First-principles data

| Compound | Space group | System | Method | Remark | Result | expt. |
|---|---|---|---|---|---|---|
| monoclinic gallium aluminum antimonide Ga5AlSb6 | Pm | - | HSE06 | - | calculated largest energy gap near the Fermi level 0.894 eV; calculated gap between the highest occupied and lowest unoccupied levels 0.894 eV | - |
| InAl3B2As6 | P1 | Ga substituting for Al (site 2 of 3), 1 in 6 | HSE06 | - | calculated largest energy gap near the Fermi level 0.548 eV; calculated gap between the highest occupied and lowest unoccupied levels 0.548 eV | - |
| monoclinic In3PAs2 | Pm | - | HSE06 | - | calculated largest energy gap near the Fermi level 0.684 eV; calculated gap between the highest occupied and lowest unoccupied levels 0.684 eV | In3PAs2 (alloy, F-43m): band gap = 0.7 eV (0 K, transmission edge and photoluminescence) |
| CdHgZn2S4 | P-42m | Al substituting for Zn, 1 in 8 | HSE06 | - | calculated largest energy gap near the Fermi level 1.888 eV; calculated gap between the highest occupied and lowest unoccupied levels 0.000 eV | - |
| orthorhombic Ga6P4SbAs | C222 | - | M06-SX | - | calculated largest energy gap near the Fermi level 1.664 eV; calculated gap between the highest occupied and lowest unoccupied levels 1.664 eV | - |
| rhombohedral Tl3AsSe3 | R3m | neutral Se vacancy, 28 atoms/cell | HSE06@PBE | - | calculated largest energy gap near the Fermi level 0.566 eV; calculated gap between the highest occupied and lowest unoccupied levels 0.518 eV | undoped Tl3AsSe3 (R3m): band gap = 1.3 eV |
| La2CdZnAs2O2 | P-4m2 | neutral La vacancy, 32-atom cell | HSE06 | - | calculated largest energy gap near the Fermi level 1.631 eV; calculated gap between the highest occupied and lowest unoccupied levels 0.000 eV | - |
| orthorhombic CaSc2SiN4 | Cmcm | neutral N vacancy (next to 4 Sc), 48 atoms/cell | BEEF-vdW | - | calculated largest energy gap near the Fermi level 0.839 eV; calculated gap between the highest occupied and lowest unoccupied levels 0.000 eV | - |
| rhombohedral KTe3O6F | R-3 | neutral O self-interstitial, 44 atoms/cell | DD-r2SCANH | - | calculated largest energy gap near the Fermi level 4.940 eV; calculated gap between the highest occupied and lowest unoccupied levels 4.940 eV | - |
| tetragonal MgGeP2 | I-42d | Ni replacing Ge, 1 out of 8 | HSE06 | doubtful: a hybrid seldom loses a moment, so this one has probably kept a false state from its start | calculated largest energy gap near the Fermi level 0.989 eV; calculated gap between the highest occupied and lowest unoccupied levels 0.000 eV; total spin magnetic moment of the cell 0.000 Bohr magnetons; maximum atom-resolved spin moment 0.003 Bohr magnetons | undoped MgGeP2 (sphalerite, F-43m): band gap = 2.0 eV |
| monoclinic In4Ga3P2As5 | Cm | N replacing P (site 2 of 2), 1 out of 6 | PBE0 | - | calculated largest energy gap near the Fermi level 0.600 eV; calculated gap between the highest occupied and lowest unoccupied levels 0.600 eV | - |
| monoclinic yttrium scandium gallium nitride YSc5Ga2N8 | Cm | - | HSE06 | - | calculated largest energy gap near the Fermi level 1.630 eV; calculated gap between the highest occupied and lowest unoccupied levels 1.630 eV | - |
| chalcopyrite ZnGeP2 | - | Si replacing P, 1 out of 16 | r2SCAN+rVV10 | - | calculated largest energy gap near the Fermi level 1.036 eV; calculated gap between the highest occupied and lowest unoccupied levels 0.000 eV | undoped ZnGeP2 (I-42d): band gap = 2.2 eV |
| tetragonal YScCu2O2Se2 | P4mm | neutral Se vacancy (site 1 of 2), 32 atoms/cell | HSE06 | - | calculated largest energy gap near the Fermi level 1.522 eV; calculated gap between the highest occupied and lowest unoccupied levels 1.522 eV | - |
| tetragonal francium lithium tungsten oxide FrLiWO4 | I-4 | Cd replacing Li, 1 out of 4 | PBEsol | - | calculated largest energy gap near the Fermi level 3.451 eV; calculated gap between the highest occupied and lowest unoccupied levels 0.058 eV | - |
| triclinic ordered PbS0.125Te0.875 | P-1 | - | TASK | - | calculated largest energy gap near the Fermi level 1.579 eV; calculated gap between the highest occupied and lowest unoccupied levels 1.579 eV | - |
| RbLiCl2 | P4/nmm | neutral Cl interstitial, 32-atom cell | DD-RSH-CAM | doubtful | calculated largest energy gap near the Fermi level 4.495 eV | - |
| monoclinic strontium yttrium telluride SrY2Te4 | P2/m | neutral Y vacancy (site 2 of 2), 28 atoms/cell | DSH | doubtful: a hybrid seldom loses a moment, so this one has probably kept a false state from its start | calculated largest energy gap near the Fermi level 1.491 eV; calculated gap between the highest occupied and lowest unoccupied levels 0.000 eV; total spin magnetic moment of the cell 0.000 Bohr magnetons; maximum atom-resolved spin moment 0.000 Bohr magnetons | - |
| monoclinic AuBiOSe | P2_1 | N replacing O (site 1 of 2), 1 out of 8 | HSE06 | - | calculated largest energy gap near the Fermi level 1.141 eV; calculated gap between the highest occupied and lowest unoccupied levels 0.000 eV | - |
| Ba3Sn2O7 | I4/mmm | - | HSE06 | - | calculated largest energy gap near the Fermi level 3.538 eV; calculated gap between the highest occupied and lowest unoccupied levels 3.538 eV | - |
| orthorhombic gallium tantalum oxide GaTaO4 | Pbcn | In replacing Ga, 1 out of 8 | r2SCAN | - | calculated largest energy gap near the Fermi level 3.578 eV; calculated gap between the highest occupied and lowest unoccupied levels 3.578 eV | undoped GaTaO4 (P2/c): band gap = 4.61 eV (powder, diffuse reflectance) |
| orthorhombic magnesium lead sulfide MgPb4S5 | Immm | neutral Pb vacancy (site 2 of 2), 30 atoms/cell | HSE06 | - | calculated largest energy gap near the Fermi level 1.200 eV; calculated gap between the highest occupied and lowest unoccupied levels 0.000 eV | - |
| InSb5Se4Te5 | - | sheet | HSE06 | - | calculated largest energy gap near the Fermi level 0.967 eV; calculated gap between the highest occupied and lowest unoccupied levels 0.967 eV | - |
| columbite TiO2 | - | Co replacing Ti, 6.25% Co-doped | HSE06 | doubtful | calculated largest energy gap near the Fermi level 1.931 eV | TiO2 (Pbcn): band gap = 3.18 eV (powder, nanostructure, valence-loss EELS and UV-VIS diffuse reflectance) |